DFT results

[PBEsol] In4AlP3Sb2 in Imm2: K_0 = 58 GPa
[r2SCAN] 2H-SiC in P63mc: crystal density = 3.223 g cm⁻³, mean NN distance = 1.882 Å, lattice parameter a = 3.074 Å, c lattice constant = 5.047 Å, mean distance between the carbon site and the 4 closest atoms = 1.886 Å [experimental value: density 3.2 g/cm³ (2H wurtzite, single crystal, X-ray density, X-ray diffraction), a = 3.08 Å (2H, approximate value)]
[DD-RSH-CAM] GeH3Cl in Cmc21: theoretical energy band gap = 8.35 eV
[r2SCAN] Co2CuAl in P4/mmm (remark: doubtful: it relaxed to a cell whose proportions differ from the given one's by over 8%): magnetization M = 0.76 μB per atom
[MS-B86bl] In6AlP5Sb2 in R3m, -1.2% biaxial strain in the (0001) plane: strain energy = 3.202 meV per atom, mean in-plane stress σ_∥ (positive = tensile) = -1.511 GPa
[LAK] Nb2CuCS2 in P3m1: density of electronic states g(E) within roughly 0.2 eV on either side of the Fermi level = 0.259 states/eV per atom
[r2SCAN+rVV10] HfPd in P4/nmm: density of electronic states g(E) within roughly 0.2 eV on either side of the Fermi level = 0.776 states/eV per atom, mean Fermi velocity ⟨v_F⟩ = 2.655 10⁵ m/s
[PET-OMat-S (machine-learned potential)] CoPdCu4Zn6 in I4/mmm: cell volume per atom = 13.1 Å3/atom
[r2SCAN+D3(BJ)] Sr2Al2Te5 in P-3m1: formation energy from the elements = -1.09 eV/atom
[SevenNet-l3i5 (machine-learned potential)] Ag2CuAl3 in P4/mmm (remark: doubtful: it relaxed to a cell whose proportions differ from the given one's by over 8%; without LO-TO splitting): highest Γ-point phonon frequency = 232 cm-1
[MACE-MPA-0 (machine-learned potential)] KLaSn2O6 in P4/mmm, +2.4% [100] uniaxial strain: cell volume per atom = 14.0 Å3/atom
[r2SCAN+rVV10] CdPb4Se3Te2 in Cm: orientationally averaged effective hole mass (harmonic average) = 0.186 m_0
[r2SCAN] NbAg2 in Immm, in the unit cell of NbPt2: theoretical energy band gap = 0.00 eV
[rVV10] CrMoS4Cl in P4/nmm: density of electronic states g(E) within roughly 0.4 eV on either side of the Fermi level = 0.363 states/eV per atom, G_VRH = 15.66 GPa, E_Hill = 40.91 GPa, max. atomic spin moment m_s = 2.589 μ_B, polycrystalline Poisson's ratio ν (Hill average) = 0.306
[rVV10] CBrN in P4/nmm (remark: without LO-TO splitting): highest Γ-point phonon frequency = 2188 cm-1 [experimental value: CBrN (Pmmn): highest zone-centre phonon 2190 cm⁻¹ (polycrystal, 78 K, Raman)]
[PET-OMAD-S (machine-learned potential)] Al5InNP3As2 in Pm: G_VRH = 39.97 GPa, E_Hill = 102.9 GPa, polycrystalline Poisson's ratio ν (Hill average) = 0.287, empirical-model Hv = 6.036 GPa, polycrystalline longitudinal elastic wave velocity v_l = 6.184 km/s, transverse elastic wave velocity in the polycrystal = 3.381 km/s
[HSE06+D3] elemental chlorine in Cmce, pressure: 1.5 GPa (remark: without LO-TO splitting): highest Γ-point phonon frequency = 554 cm-1 [experimental value: Cl (Cmce) at ambient pressure: highest zone-centre phonon 540 cm⁻¹ (15 K, Raman spectroscopy)]
[rVV10] Sc2BiSbTe6 in Cm: cell volume per atom = 32.7 Å3/atom
[rVV10] C4Cl6Ge2O4Ru in P2_1/c (remark: doubtful): electron effective mass m* = 4.16 m_0
[r2SCAN-L] PtTi4Al5 in P4/m, +2.4% uniaxial strain along [001]: cell volume per atom = 15.7 Å3/atom
[PBEsol] TaSi5Ge6 in C222: cell volume per atom = 22.2 Å3/atom
[PBEsol] C14 Laves phase TaCo2: density of electronic states g(E) within roughly 0.4 eV on either side of the Fermi level = 1.419 states/eV per atom
[PET-OMat-S (machine-learned potential)] CdZnTiSe4 in I-4: K_0 = 25 GPa
[PET-OMAD-S (machine-learned potential)] MoCu3 in Fm-3m: cell volume per atom = 12.4 Å3/atom
[r2SCANh] CdSc2SnO6 in R3, +0.5% [0001] uniaxial strain: strong optical absorption onset E_onset at 10 μm⁻¹ = 5.148 eV, optical reflectivity at a wavelength of 589 nm = 11.45 %, 589 nm refractive index = 2.022, optical extinction coefficient at a wavelength of 589 nm = 0.000, 193 nm refractive index = 2.656, optical extinction coefficient at a wavelength of 193 nm = 0.633
[PBEsol+U] CaMnF6 in P312: transverse elastic wave velocity in the polycrystal = 2.342 km/s, Debye temperature from elastic wave velocities = 333.6 K
[optPBE-vdW] FeCoNi2 in I4/mmm, -2.4% equibiaxial strain in (001): cell volume per atom = 10.9 Å3/atom
[r2SCAN-L] SrRhNiBiSb in P4/nmm: density of electronic states g(E) within roughly 0.2 eV on either side of the Fermi level = 0.703 states/eV per atom
[r2SCAN] Ta2Zn in Fmmm, +2% [010] uniaxial strain: optical reflectivity at a wavelength of 589 nm = 51.54 %, 589 nm refractive index = 2.966, optical extinction coefficient at a wavelength of 589 nm = 2.958, 193 nm refractive index = 1.533, optical extinction coefficient at a wavelength of 193 nm = 2.405
[PET-OMAD-S (machine-learned potential)] TiTa2SiC4 in R3m: cell volume per atom = 10.1 Å3/atom
[HSE06] In3Ga3NP4As in P1: lattice parameter a = 6.749 Å, b lattice parameter = 6.788 Å, c lattice constant = 7.529 Å, crystal density = 4.955 g cm⁻³, mean NN distance = 2.253 Å, minimum first-shell distance around Ga = 1.964 Å
[PET-OMat-S (machine-learned potential)] LiVRuSi in F-43m, in the unit cell of LiTaRuSi: G_VRH = 68.32 GPa, E_Hill = 170.4 GPa, second-order elastic constant C11 = 170.4 GPa, second-order elastic constant C12 = 83.25 GPa, second-order elastic constant C44 = 92.37 GPa, polycrystalline Poisson's ratio ν (Hill average) = 0.247